Measurements on HfO2 (Fm-3m) at ambient pressure find a volume of 11.15 Å³/atom (diffraction). According to PET-OMat-S (machine-learned potential), cubic HfO2 (Fm-3m) (at 9 GPa) has a volume per atom of 10.5 A^3/atom.
According to GGA-PBEsol, Ta7Fe6 (R-3m) has a volume per atom of 14.1 A^3/atom.
At the r²SCAN level, TaNbO5 (Pmm2) shows a volume per atom of 13.9 A^3/atom.
According to EAM (force field), CoNi4Cu5 (P-6m2) (-2.25% biaxial strain in the (0001) plane) has a volume per atom of 11.1 A^3/atom.
According to PET-OMat-S (machine-learned potential), Co4IrNi2 (Cm, no. 8) has a volume per atom of 11.5 A^3/atom.
At the GGA-PBEsol level, CHf3N4Zr2 (Immm, no. 71) (+3.6% biaxial strain in (001), no Poisson relaxation) shows a N(E) within ~0.2 eV of E_F of 0.304 states/eV per atom, an E_strain of 56.69 meV atom⁻¹ and an average in-plane stress (σ_xx + σ_yy)/2 (tensile > 0) of 20.05 GPa.
According to Stillinger-Weber (force field), Cd8SSe7 (Pm, no. 6) (shear strain of +6.75% between the [100] and [001] directions) has an E_strain of 11.62 meV atom⁻¹ and a τ of 2.009 GPa.
As measured, unstrained LaZn (Pm-3m) has a volume of 26.37 Å³/atom (diffraction). According to LDA, CsCl-type LaZn (Pm-3m) (-2% biaxial strain in the (111) plane) has a volume per atom of 24.1 A^3/atom.
At the rVV10 level, As2BiO8Sb (Pm, no. 6) (remark: doubtful) shows a CBM effective mass of 0.79 mₑ.
At the HSE level, O5TiW (Pm, no. 6) shows a theoretical E_g (direct) of 2.473 eV.
According to GGA-PBEsol, AlKMo2O8 (P-3m1, no. 164) (under an applied pressure of 3 GPa) has a static dielectric constant of 6.7.
According to LDA, Pb5Se2Te3 (C2/m, no. 12) (+1% biaxial strain parallel to (001)) (remark: doubtful: the gap is so narrow that the bands may be inverted) has a CBM effective mass of 0.11 mₑ.
According to GGA-PBEsol, In2GaP2As (Imm2) has a theoretical VBM–CBM gap of 0.49 eV.
At the GGA-PBE level, BNaTe2 (Amm2, no. 38) shows a density of 3.735 g/cm³, a mean nearest-neighbor separation of 2.423 Å, a unit-cell parameter a of 3.678 Å, a unit-cell parameter b of 5.078 Å, a unit cell dimension c of 13.76 Å and an average first-shell bond length around the Te site of 2.202 Å.
At the PBE+SOC level, C2SiW (R3m, no. 160) shows a N(E) within ~0.2 eV of E_F of 0.370 states/eV per atom and an average v_F of 3.377 10⁵ m/s.
Measurements on Cu (Fm-3m) find a volume of 11.83 Å³/atom (diffraction). According to EAM (force field), Cu (Fm-3m) has a volume per atom of 11.8 A^3/atom.